β-Mn-type Al<sub>2</sub>Mo<sub>3</sub>C by DFT (LDA) → E<sub>form</sub> -0.21 eV/atom
orthorhombic Bi<sub>5</sub>Au<sub>3</sub>Na<sub>2</sub> (Ibam) by r²SCAN+rVV10 → E<sub>form</sub> -0.07 eV/atom
pyrochlore Ti<sub>2</sub>Lu<sub>2</sub>O<sub>7</sub> by DFT-HSE06 → E<sub>form</sub> -3.45 eV/atom
tetragonal Zn<sub>2</sub>TiGe (P4/mmm) by DFT-r2SCAN → E<sub>form</sub> -0.31 eV/atom
trigonal Al<sub>2</sub>PbGe<sub>2</sub>O<sub>8</sub> (P-3) by r²SCAN+rVV10 → E<sub>form</sub> -2.33 eV/atom
Tl2CO3 (C2/m) by r²SCAN+rVV10 → E<sub>form</sub> -1.24 eV/atom; vs expt.: formation enthalpy = -700 kJ/mol (298 K)
A15 Nb3Sn (Pm-3n) by DFT (LDA) → E<sub>form</sub> -0.21 eV/atom; vs expt.: NbSn0.3333 (alloy, Pm-3n): formation enthalpy = -21.59 kJ/mol (298 K, Knudsen effusion mass spectrometry at high temperature)
PbZrO3 (Imm2), no spin by DFT-HSE06 → E<sub>form</sub> -2.53 eV/atom
GeSiSe3 (P21/c) by HSE06+D3 → E<sub>form</sub> -0.28 eV/atom
orthorhombic Ta<sub>2</sub>SbO<sub>6</sub>F (Imma) by r²SCAN+rVV10 → E<sub>form</sub> -2.64 eV/atom
tetragonal CrTa<sub>2</sub>B<sub>2</sub> (P4/mbm) by DFT-r2SCAN → E<sub>form</sub> -0.73 eV/atom
rhombohedral Fe<sub>7</sub>Ta<sub>6</sub> (R3m) by DFT-r2SCAN → E<sub>form</sub> -0.06 eV/atom
cubic GdNaCs<sub>2</sub>Br<sub>6</sub> (Fm-3m) by DFT-r2SCAN → E<sub>form</sub> -2.09 eV/atom
Zn2SiSe4 (I-42m) by r²SCAN+rVV10 → E<sub>form</sub> -0.68 eV/atom
orthorhombic HfGe (Pnma) by DFT-r2SCAN → E<sub>form</sub> -0.70 eV/atom
orthorhombic Bi<sub>3</sub>Sc<sub>4</sub>Se (Cmmm) by r²SCAN+rVV10 → E<sub>form</sub> -1.07 eV/atom